We ran r2SCAN+rVV10 with independent particles and HSE06's gap, where absorption reaches 1 per μm on rhombohedral Na4HgP2 (R-3m, rhombohedral) (remark: by direct transitions alone, 0.48 eV above the indirect gap) and found that its photon energy at which the absorption coefficient reaches 1 μm⁻¹ is 2.07 eV.
We ran DFT-HSE06 on tetragonal RbSn2F5 (I4/mmm, tetragonal) and found that its computed bandgap energy is 4.22 eV.
We ran HSE06+D3 on monoclinic BiAsO3 (P21/c, monoclinic) and found that its formation energy per atom is -1.24 eV atom⁻¹.
When M'-LuTaO4 is calculated with DFT-HSE06, the computed direct gap Eg^dir is 6.07 eV.
We ran r2SCAN+rVV10 on tetragonal TaSiAs (P4/nmm, tetragonal) and found that its magnetic moment is 0.00 Bohr magnetons per atom.
When Nb5B3C (Cmcm) is calculated with PBEsol, at 300 K with vibrations, the atomic volume at 300 K with phonon contributions (PBEsol) is 12.16 Å^3/atom.
When rhombohedral RbGeBr3 (R3m, rhombohedral) (carriers: electrons) is calculated with HSE06 with spin-orbit coupling where it matters, the CBM effective mass is 0.26 m_0.
In the lab, BaMoO3 (Pm-3m) shows a density of 7.08 g/cm³ (cubic perovskite, theoretical density). We ran r2SCAN+rVV10 on cubic BaMoO3 and found that its ρ_calc is 7.07 g/cm3, its formation energy with respect to competing phases is -45 meV atom⁻¹, its E_coh is 6.07 eV atom⁻¹ and its electronic density of states at the Fermi level N(EF) is 0.30 per eV per atom.
We ran DFT-PBE on triclinic TaMoRu4B4 (P1, triclinic) and found that its computed bandgap energy is 0.00 eV.
Experiment gives Pb2(BO3)Br (P321) a band gap of 3.33 eV (UV absorption edge). We ran DFT-HSE06 on Pb2(BO3)Br (P321) and found that its computed direct gap Eg^dir is 4.38 eV.
When rhombohedral HfOS (R-3m, rhombohedral) is calculated with DFT-r2SCAN, the computed bandgap energy is 2.74 eV.
When NaTlBr4 (I-42m) is calculated with r2SCAN+rVV10 (remark: without LO-TO splitting), the highest optical phonon frequency at Γ is 202 cm^-1.
When orthorhombic Cs2SnAs2 (Ibam, orthorhombic) (temperature: 300) is calculated with Boltzmann equation in PET-OMAD, on a structure that the potential relaxed and DFT didn't, the mean lattice thermal conductivity κL at 300 K (BTE, machine learning potential) is 0.51 W m-1 K-1, the MLIP-BTE lattice thermal conductivity κL in the best-conducting direction at 300 K is 0.92 W m-1 K-1, the LTC in the most thermally resistive direction at 300 K from the phonon Boltzmann equation with MLIP force constants is 0.25 W m-1 K-1, the κph anisotropy ratio (max/min, 300 K, MLFF + BTE) is 3.74, the orientation-averaged phonon thermal conductivity at 300 K excluding phonon-isotope scattering (BTE with MLIP force constants) is 0.51 W m-1 K-1 and the average fractional linewidth Γ/ω at T = 300 K from the phonon BTE with an ML potential is 5.6 %.
We ran DFT-HSE06 on BaCuSbSe3 (Cmcm) and found that its formation energy per atom is -0.96 eV atom⁻¹.
When tetragonal LaBi2O4Cl (P4/mmm, tetragonal) is calculated with DFT-r2SCAN, the dn_avg/dP is 10.97 10⁻³ per GPa, the max. stress optical coefficient (SOC) is 20.57 per TPa and the max. AOFM for longitudinal acoustic waves is 20.1 10⁻¹⁵ s³/kg.
We ran r2SCAN+D4 on Ga4(NH3)(NH2)Cl9 (P1) and found that its computed bandgap energy is 4.51 eV.